DFT results

1. SnO2 in No. 62: rigid-ion Morse (force field) average volume per atom 12 Å^3/atom [experiment: SnO2 (P42/mnm): volume 11.91 Å³/atom (diffraction)]
2. YRu2AsSi in No. 107: MS2 average volume per atom 17 Å^3/atom
3. AuAgCl6 in No. 148, under biaxial strain of -1.5% in the (0001) plane: DFT (r2SCAN) average volume per atom 24 Å^3/atom
4. ZrNbV4 in No. 216: PET-OMat-S (machine-learned potential) average volume per atom 16 Å^3/atom
5. Ti3Mo in No. 71: hybrid DFT (HSE06) average volume per atom 17 Å^3/atom
6. In4AlN3Sb2 in Cm: DFT (r2SCAN) average volume per atom 21 Å^3/atom
7. Cd3Hg2S5 in R3m: hybrid DFT (HSE06) average volume per atom 26 Å^3/atom
8. RuAl in No. 123: DFT (r2SCAN) average volume per atom 13 Å^3/atom [experiment: RuAl (Pm-3m): volume 13.39 Å³/atom (diffraction)]